crystal; symmetry; system; theory; remark; result; measured
RhVO₄; I4₁md; -; r2SCAN+U; -; magnetic moment 0.0 μB/atom; -
NH4CuAl2(NH3)F8; P1; -; r2SCAN meta-GGA; -; bulk modulus 40 GPa; -
LaCu₃Ni₄O₁₂; Im-3; -; r2SCAN meta-GGA; -; bulk modulus 217 GPa; -
Y3Nb2CTe3; P4/mmm; -; r2SCAN+rVV10; -; volume 23 Å³/atom; -
Mn₂FeAl₄Si₂; I4/mmm; (110)-oriented surface, no spin; r2SCAN meta-GGA; -; surface energy 2.2 J/m2; -
TiTe2O6; C2; -; HSE06 hybrid DFT; -; volume 18 Å³/atom; -
Li₂SrRuSi; P4/nmm; -; r2SCAN meta-GGA; -; magnetic moment 0.0 μB/atom; -
BiSnSe₃; P2₁/m; -; r2SCAN+rVV10; -; magnetic moment 0.0 μB/atom; -
TaNb₅C₆; C2/m; (10-1)-oriented surface; r2SCAN meta-GGA; -; work function 3.6 eV; -
H₈Si₉C₄O₁₅F₆; P1; -; HSE06 hybrid DFT; -; theoretical least direct gap 5.20 eV; -
Ca₃Ga₃Ge₂NbO₁₄; P321; -; HSE06 hybrid DFT; -; magnetic moment 0.0 μB/atom; -
BaSc5Ru4; P4/nmm; -; r2SCAN meta-GGA; the magnetic order is undecided; magnetic moment 0.0 μB/atom; -
Na₁₂Li₃CuMg₄Mo₁₂O₄₈; R-3; -; HSE06 hybrid DFT; -; theoretical band gap 2.7 eV; -
CsLaCdTe₃; Cmcm; -; r2SCAN+rVV10; -; magnetic moment 0.0 μB/atom; -
LaHf2N3; P-3m1; -; DFT (PBEsol); -; "surface energy of the lowest termination of the easiest face 1.43 J/m²; work function of the lowest termination of the easiest face 2.07 eV"; -
TiO2; Pmmn; -; r2SCAN+rVV10; -; "density 4.03 g/cm³; energy above competing phases 69 meV/atom; cohesive energy 6.85 eV/atom"; "TiO2 (phase not stated): density = 4.24 g/cm³ (given as specific gravity); TiO2 (tetragonal): cohesive energy = 1905 kJ/mol (atomization energy at 0 K)"
Ba3Lu4O9; R32; -; r2SCAN meta-GGA; -; formation energy -3.5 eV/atom; -
CoNi2; P63/mmc; -; r2SCAN meta-GGA; -; "largest atomic moment 2.02 μB; magnetisation 1.24 T; size of the spin polarisation at Fermi level 75 %; lead of parallel spins over the best other order 16 meV per magnetic atom"; -
tetragonal Fe₂B; I4/mcm; -; r2SCAN meta-GGA; -; volume 9 Å³/atom; volume = 9.24 Å³/atom (diffraction)
ThGeS₄; I4₁/a; -; r2SCAN+rVV10; -; theoretical band gap 1.0 eV; -
Sr₂₃HgZr₄O₃₂; Cmmm; -; PBE0; with spin-orbit coupling; energy above competing phases 31 meV/atom; -
ZnHfO₃; R3c; -; r2SCAN meta-GGA; -; bulk modulus 184 GPa; -
Gd₂Os; I4/mmm; -; r2SCAN+rVV10; -; formation energy -0.1 eV/atom; -
Mo₃Sb; Pm-3n; compare: elements; DFT-LDA; -; "volume in LDA 15.91 Å³ per atom; formation energy in LDA 0.069 eV per atom"; -